Computed values

- Ta4Nb2MoW5 (space group I4mm): LDA density of electronic states g(E) within roughly 0.4 eV on either side of the Fermi level 0.732 states/eV per atom
- AlB2-type titanium diboride (space group P6/mmm), (101̄0)-plane biaxial strain: +2.4%: PET-MAD-S 1.6 (machine-learned potential) average volume per atom 8.9 Å³/atom; vs measured: unstrained TiB2 (P6/mmm): volume 8.55 Å³/atom (diffraction)